Pd3NiGe2Si2 (space group Pm, no. 6), +2% equibiaxial strain in (001) by PBE => calculated band gap 0.00 eV
HfVSiGe (space group Pmm2, no. 25), with the lattice vectors of TiVSiGe by PBE => density of states within about 0.2 eV of the Fermi level 0.591 states/eV per atom
HfTi3O8 (space group Cm, no. 8), +1.2% equibiaxial strain in (001) by GFN1-xTB (tight binding) => volume 11.4 Å³/atom
anatase-type ZrO2 (space group I41/amd), -2% biaxial strain in the (110) plane by PBEsol => energy relative to the unstrained cell 6.366 meV/atom, mean in-plane stress, positive in tension -3.427 GPa
Rb2CaH4 (space group I4/mmm, no. 139), -2% equibiaxial strain in (110) by HSE06@PBE => calculated band gap 4.47 eV
NiGeSe2 (space group P4mm, no. 99), with the lattice vectors of PbGeSe2 by optB86b-vdW => density of states within about 0.2 eV of the Fermi level 1.018 states/eV per atom, mean Fermi velocity 2.670 10⁵ m/s, spin polarisation near the Fermi level -48.70 %, largest spin moment on one atom 0.753 μB
In2Sb2SeTe5 (space group Cm) by LDA => formation energy -0.14 eV/atom
CoPt2Ni (space group Cmmm) by PET-OMat-S (machine-learned potential) => formation energy -0.09 eV/atom
Pb2SnS2Se (space group Imm2, no. 44), -3% equibiaxial strain in (001) by MACE-MPA-0 (machine-learned potential) => energy relative to the unstrained cell 12.80 meV/atom, mean in-plane stress, positive in tension -2.505 GPa
CdZrNSb (space group P3m1, no. 156) by MS2 (remark: doubtful) => density of states within about 0.2 eV of the Fermi level 0.063 states/eV per atom
IrPdGe (space group P4/nmm, no. 129) by PBEsol => density of states within about 0.2 eV of the Fermi level 0.692 states/eV per atom
BeCd2HgTe4 (space group Pmm2) by MACE-MPA-0+D3(BJ) (machine-learned potential) => formation energy -0.24 eV/atom
SnSi2O6 (space group C2/c, no. 15), -1% equibiaxial strain in (100) by HSE06@PBE => calculated band gap 5.18 eV
silver aluminium telluride (space group Amm2, no. 38) by PBE+D3(BJ) => volume 26.1 Å³/atom [expt.: AgAlTe2 (I-42d): volume 29.31 Å³/atom (diffraction)]
Ru3Ni (space group Pmmm, no. 47), +2% equibiaxial strain in (001) by PBEsol => longest distance from Ni to its first shell of neighbours 2.694 Å, strain normal to the (001) plane -1.178 %
Sc2InGaO6 (space group P-6m2, no. 187) by LDA => calculated band gap 2.40 eV
InGaAl6N8 (space group Pm, no. 6) by r²SCAN+rVV10 => calculated smallest direct gap 2.962 eV
LaPd2Si2 (space group I4/mmm, no. 139) by SevenNet-0 (machine-learned potential) => volume 18.5 Å³/atom
V2CoAu (space group P4/mmm, no. 123) by PBE => density of states within about 0.2 eV of the Fermi level 1.396 states/eV per atom, mean Fermi velocity 2.370 10⁵ m/s
NbMo3 (space group Cmmm) by PBEsol => volume 15.8 Å³/atom
InGa3Se2S2 (space group P3m1, no. 156) by PET-OMat-S+D3(BJ) (machine-learned potential) => bulk modulus 33 GPa
Tl3CrF6 (space group Fm-3m) by PBE+U => largest spin moment on one atom 2.920 μB
Fe2CoNi (space group Pmmm, no. 47) by PBEsol => lattice constant a 2.486 Å, lattice constant b 3.496 Å, lattice constant c 5.008 Å, density 8.748 g/cm³, mean distance to the nearest neighbour 2.482 Å, shortest distance from Co to its first shell of neighbours 2.481 Å
Sc2SnO5 (space group Pnma, no. 62) by SevenNet-l3i5 (machine-learned potential) => shear modulus (Hill average) 31.07 GPa, Young's modulus (Hill average) 82.85 GPa